Q: What does PBEsol give for TaSbO4 in Cc?
A: The cell volume per atom is 13.5 A^3/atom.
As measured, TaSbO4 (Pnna) has a volume of 13.37 Å³/atom (diffraction).

Task: estimate the r2SCAN+rVV10 result for Li3Ge2Cl7 in P-1.
Answer: cell volume per atom 22.0 A^3/atom

Q: What does r2SCAN give for MgNiAsH in P-6m2?
A: The cell volume per atom is 12.1 A^3/atom.

Task: estimate the r2SCAN result for BaNi2Si in Pmmn.
Answer: cell volume per atom 19.7 A^3/atom

Q: What does r2SCAN give for NaLiMg2Cl6 in R3?
A: The cell volume per atom is 21.1 A^3/atom.

Q: What does r2SCAN give for FeB-type HfSi in Pnma?
A: The cell volume per atom is 16.9 A^3/atom.
Experimentally, it has a volume of 16.97 Å³/atom (diffraction).

Q: What does r2SCAN give for the calcium nitride CaN2 in I4/mmm?
A: The cell volume per atom is 12.9 A^3/atom.

Q: What does r2SCAN give for the zirconium palladium nitride Zr2PdN in Cmcm?
A: The cell volume per atom is 15.5 A^3/atom.